Simulation summary

1. ZrTiNb2N4 in R3m, -1% biaxial strain in the (0001) plane: GGA-PBEsol D(E) averaged from about 0.2 eV below to about 0.2 eV above EF 0.401 states/eV per atom, mean in-plane stress σ∥ (positive = tensile) -4.907 GPa
2. indium(I) oxide in No. 224: GGA-PBEsol D(E) averaged from about 0.2 eV below to about 0.2 eV above EF 0.509 states/eV per atom
3. MnP-type platinum silicide: RPBE D(E) averaged from about 0.2 eV below to about 0.2 eV above EF 0.231 states/eV per atom
4. TlGaAlSb3 in No. 156: PBE+D3(BJ) (remark: doubtful) D(E) averaged from about 0.2 eV below to about 0.2 eV above EF 0.036 states/eV per atom
5. WMoCu3Al3 in No. 25: GGA-PBE D(E) averaged from about 0.2 eV below to about 0.2 eV above EF 0.520 states/eV per atom
6. TaWO4 in No. 65: LAK D(E) averaged from about 0.2 eV below to about 0.2 eV above EF 0.388 states/eV per atom
7. cobalt monohydride in No. 225: r²SCAN D(E) averaged from about 0.2 eV below to about 0.2 eV above EF 0.440 states/eV per atom, mean carrier speed at the Fermi energy 4.029 10⁵ m/s, DOS spin polarization near EF -58.95 %, maximum atom-resolved spin moment 1.493 μ_B; vs experiment: ordered moment 1.3 μB (powder, for Co)
8. TaMo3Se8, 2D sheet: PBEsol+SOC D(E) averaged from about 0.2 eV below to about 0.2 eV above EF 0.413 states/eV per atom